- orthorhombic Cr2MoSi6 in C222, No. 21, -2.4% biaxial strain in the (001) plane: PBE calculated smallest valence-to-conduction band gap at the same k-point 0.596 eV
- AlBP2 in P3m1: r²SCAN calculated bandgap 0.00 eV
- tetragonal AgCrF6Zn in P42nm, No. 102: PBE+U net spin moment 0.33 Bohr magnetons per atom
- trigonal Te in P3221: r²SCAN VRH shear modulus G 11.45 GPa, Hill Young's modulus EH 27.86 GPa, elastic constant C11 20.86 GPa, elastic constant C12 5.40 GPa, elastic constant C13 16.67 GPa; vs observed: shear modulus 16.7 GPa (polycrystal, 298 K), Young's modulus 43 GPa (trigonal), C11 32.7 GPa (trigonal, single crystal), C12 8.45 GPa (single crystal), C13 24.9 GPa (single crystal)
- Ni4In3Al3 in P2/m, +2.4% uniaxial strain along [100]: PBE N(E) within ~0.2 eV of EF 0.307 states/eV per atom, longitudinal stress in uniaxial tension (+) or compression (−) 3.924 GPa
- hexagonal CdNaP in P63mc, No. 186: PET-MAD-S 1.6 (machine-learned potential) elastic constant C44 6.75 GPa, Poisson's ratio (Voigt–Reuss–Hill average) 0.276, polycrystalline longitudinal sound velocity 3.853 km s⁻¹, speed of sound (shear waves, polycrystal) 2.144 km s⁻¹, Debye temperature from elastic constants 242.3 K
- Mn2Co4SiSb in R-3m: PET-OMat-S (machine-learned potential) VRH shear modulus G 78.12 GPa, Hill Young's modulus EH 204.5 GPa, elastic constant C11 311.1 GPa, elastic constant C12 121.5 GPa, elastic constant C13 103.6 GPa, elastic constant C33 322.2 GPa
- hexagonal HfMn2 in P63/mmc, No. 194: PBEsol+SOC N(E) within ~0.4 eV of EF 1.261 states/eV per atom
- monoclinic CO3Tl2 in C2/m, No. 12, +4.5% biaxial strain in the (010) plane, other dimensions held: PBEsol (remark: doubtful) direction-averaged hole mass mh (harmonic mean) 3.563 mₑ
- cubic CV2 in Fd-3m, No. 227: PBEsol formation energy per atom -0.43 eV per atom; vs observed: CV2 (phase not stated): formation enthalpy -147.5 kJ/mol (298 K)
- orthorhombic As2CrMn in Pnnm, No. 58: r²SCAN net spin moment 1.49 Bohr magnetons per atom
- K2TaNbO6 in P4/mmm: r²SCAN speed of sound (shear waves, polycrystal) 4.726 km s⁻¹, Debye temperature from elastic constants 667.2 K
- Sn2Se3Te in P3m1: LDA N(E) within ~0.4 eV of EF 0.473 states/eV per atom
- orthorhombic AgCuMg in Imma, No. 74, +2% uniaxial strain along [010], other dimensions held: PW91 N(E) within ~0.2 eV of EF 0.378 states/eV per atom
- orthorhombic HfN3NbZr in Imm2, No. 44, +0.75% biaxial strain in the (100) plane: PBE distance from zirconium to the furthest atom in its first coordination sphere 2.318 angstrom, lattice strain Δd/d0 of the (100) planes -0.539 %
- O2Ti(B) in C2/m, No. 12, +1.2% uniaxial strain along [001]: PBE distance from titanium to the furthest atom in its first coordination sphere 2.186 angstrom, average transverse strain -0.363 %
- 4H-SnSe2 in P63mc, -3% biaxial strain in the (0001) plane: r²SCAN+D3(BJ) calculated bandgap 0.45 eV; vs observed: unstrained SnSe2 (1T layered hexagonal (trigonal), P-3m1): band gap 1.21 eV (77.6 K, scanning tunneling spectroscopy)
- rhombohedral ordered Sn0.5Si0.5O2 in R-3m, No. 166: PBEsol (remark: without LO-TO splitting) highest-frequency Γ mode without LO–TO splitting 1166 cm-1
- tetragonal AsBrNaY in P4/mmm, No. 123, -3% biaxial strain in the (001) plane: r²SCAN calculated bandgap 0.00 eV
- trigonal Ag2O4SnZn in P-3m1, No. 164: PBEsol density 6.959 g/cm^3, mean distance to the closest neighbouring atom 2.063 angstrom, cell parameter a 3.190 angstrom, lattice parameter c 12.56 angstrom, mean Ag-site bond distance (CN = 2) 2.104 angstrom
- trigonal ordered CsHf0.5Ti0.5Br3 in P-3m1, No. 164: PET-OMat-S (machine-learned potential) average volume per atom 34.0 Å3/atom
- orthorhombic ordered LiInSnSb1.5As0.5 in Fmm2, No. 42, on the lattice of Li2Ag2Sn2Sb3As: r²SCAN N(E) within ~0.2 eV of EF 0.536 states/eV per atom
- B2 CuTi in Pm-3m, No. 221: r²SCAN net spin moment 0.50 Bohr magnetons per atom
- hexagonal AsB2Ga2N3 in P-6m2, No. 187: HSE06@PBE calculated smallest valence-to-conduction band gap at the same k-point 1.008 eV
- Sn4Se5S3 in Cm, -1% biaxial strain in the (010) plane: LAK calculated bandgap 1.05 eV
- orthorhombic ordered Ta0.5Nb0.5Ru in Pmmm, No. 47: MACE-MPA-0 (machine-learned potential) incompressibility 214 GPa
- trigonal CdS6Zn5 in P3m1, No. 156: PBEsol0 calculated bandgap 3.59 eV
- rhombohedral CPTiW in R3m, No. 160: r²SCAN average volume per atom 12.7 Å3/atom
- tetragonal HLiO in P4/nmm, No. 129: r²SCAN (remark: doubtful: it includes the strain energy of another functional's geometry) energy relative to the Cmcm phase -60.73 meV/atom
- rhombohedral C5CrHf2Ti2 in R-3m, No. 166, +2% biaxial strain in the (0001) plane: PET-OMat-S (machine-learned potential) E(ε) − E(0) 12.69 meV/atom, mean in-plane stress (negative in compression) 9.230 GPa
- monoclinic AgCl4In in C2/m, No. 12: LDA average electron effective mass 0.42 mₑ
- MoO3, sheet, +1.5% biaxial strain in its plane: PBE0@PBE calculated bandgap 4.17 eV